formula	symmetry	case	experiment	method	remark	result
Si	-	germanium–vacancy pair (V_{Si}–Ge_{Si}), charge -1, spin 3/2, about C3v symmetry, nucleus: Si with 4 Si at 2.36 to 2.37 Å, 2.36 Å from the atom with the most spin, mean of 6 alike	-	r2SCAN on HSE06 geometries	the ground state is unsure	Voronoi spin population of the atom 0.038 electrons
an adlayer of CO on Pt(111)	-	1.29 nm² cell	-	optB88-vdW//rev-vdW-DF2	-	average binding energy per adsorbate at 13.2 per nm², with negative meaning bound -1.20 eV; average binding energy per adsorbate at 14.8 per nm², with negative meaning bound -1.05 eV
dissociation of gaseous NiCl(NH2) into NiCl and NH2	-	-	-	r2SCAN-D4//ωB97X-D3(BJ)	not checked against measurements	bond dissociation energy at 0 K 3.44 eV
sinoite (Si2N2O)	-	hydrogen-boron pair (H_{i}–B_{Si}), charge -1, spin 1/2, about C1 symmetry, nucleus: B with 1 O at 1.48 Å and 3 N at 1.59 to 1.61 Å, part of the defect, 2.97 Å from the atom with the most spin	-	HSE06	this charge is never the stable one; in a test radical the isotropic part was over 25% off the all-electron value	isotropic component of the boron-11 hyperfine interaction -0.41 MHz; ¹¹B anisotropic hyperfine constant b (A∥ = a + 2b) 0.86 MHz
a free-standing (-111) film of 4 cation layers cut from monoclinic (P21/c) Hf0.5Zr0.5O2	-	Hf and Zr in alternate planes, bare	-	one-shot HSE06 on r2SCAN+rVV10 orbitals and geometries	not checked against measurements; the k-mesh can miss a band edge	IP (average of both sides) 7.59 eV; electron affinity E_vac − EC (avg. of both sides) 2.34 eV; calculated Eg (counting any surface states) 5.24 eV
Ru(0001)-(2×2) with 0.25 ML of O in hcp sites	-	Cl atom (bonded to Hf, and to 2 Ru of the surface) of intact adsorbed HfCl4, at a coverage of 0.99/nm²	-	PBEsol ΔSCF on r2SCAN+rVV10 geometries	its lab check passed, but had no case like this	Cl 2p3/2 XPS peak position on a Fermi-referenced binding-energy scale calibrated with one measured line 198.83 eV
gaseous Si(GeH3)(OMe)2	-	name: (germyl)dimethoxosilicon	-	ωB97M-V//ωB97X-D3(BJ)	not checked against measurements	adiabatic ionisation potential (AIP) 5.85 eV
gas-phase reaction Al(N(CH3)2)3 → AlH(N(CH3)2)2 + CH3NCH2	-	-	-	PBE0-D3(BJ)	not checked against measurements	enthalpy of reaction at 298 K 175.6 kJ mol⁻¹; ΔS_rxn (298 K, 1 bar) 185 J/(mol K)
hexagonal Al5W	P6322	W excess of 0.2 at.%	-	PBEsol + dilute-defect thermodynamics	the same calculation in r2SCAN missed its lab check on diffusion in compounds	c-axis effective activation energy for diffusion mediated by Al vacancies at 300 °C, E_f + Em 1.93 eV; Q_eff ∥ c (300 °C, Al antisite-vacancy pair, formation + migration) 10.52 eV; effective activation energy of Al interstitial diffusion along the c axis at 300 °C (formation + migration) 4.86 eV
splitting of chemisorbed SiH2N(CH3)2 into adsorbed SiHN(CH3)2 and a hydrogen adatom on Si-terminated CoSi2(111)	-	-	-	harmonic transition-state theory on RPBE//rev-vdW-DF2	-	log10(kf/s⁻¹) at 200 °C 7.5; log10(kf/s⁻¹) at 300 °C 8.5; log10(kf/s⁻¹) at 400 °C 9.2; common logarithm of the rate constant of the back reaction in s⁻¹ per site, at 300 °C and unit coverages 8.3
gas-phase dissociation Hf(NEtMe)⁺ → Hf⁺ + NEtMe	-	-	-	ωB97M-V//ωB97X-D3(BJ)	not checked against measurements; spin-contaminated; an atom's spin-orbit lowering may be too small	0 K dissociation energy 4.46 eV
Pt5HgP	P4/mmm	r2SCAN structure	-	r2SCAN	-	ρ₀λ product along a (constant mean free path approximation) 15.1 ×10⁻¹⁶ Ω m²; resistivity–mean free path product for transport along c, constant-λ approximation 16.5 ×10⁻¹⁶ Ω m²; resistivity scaling figure of merit ρλ (constant-λ approximation, from orientation-averaged σ) 15.5 ×10⁻¹⁶ Ω m²
wurtzite AlN with Zn on 16.7% of the cation sites and Si on 16.7% of the cation sites	-	(0001) film at +3% biaxial strain, one quasi-random Al32Zn8Si8N48 cell	-	r2SCAN	not checked against measurements	longitudinal acoustic velocity along c (open circuit) 9.71 km/s
SiO2(101) (α-cristobalite, single SiOH: 4.9 nm⁻²)	-	Hf atom (in C8H14HfNO; bonded to O, N and 5 C, and to O of the surface) of the adsorbed product of the step O-Hf(C5H5)(NMe2)2* + MeOH → O-Hf(C5H5)(NMe2)(OMe)* + HNMe2 (earlier: HfCp(NMe2)3 binds at O-H and loses NMe2 as HNMe2), at a coverage of 0.61/nm²	-	HSE06 ΔSCF on r2SCAN+rVV10 geometries	its lab check passed, but had no case like this; its calibration, in a metal, may not carry over; the product may have lower forms; less sure for a transition metal in a compound	Hf 4f7/2 core ionization energy (relative to the vacuum level of the surface with no adsorbate, calibrated using one experimental peak) 21.51 eV
Be–Tc pair (neutral atoms, isolated)	-	lowest-lying state found, measured from the free-atom dissociation limit	-	scalar-relativistic CCSD(T)	not checked against measurements; less sure, as one determinant describes the pair poorly	interaction energy at a separation of 2 Å -0.213 eV
orthorhombic BaSi	Cmcm	with b the longest axis and c the shortest	a = 5.028, b = 11.929, c = 4.131 Å (diffraction, on the paper's own axes)	r2SCAN	-	lattice constant a 5.061 angstrom; b lattice parameter 12.059 angstrom; unit-cell edge length c 4.145 angstrom